First-principles data

1. Pb3Y (Pm-3m, #221): LAK cell volume per atom 31.2 Å³/atom; vs measured: volume 28.05 Å³/atom (diffraction)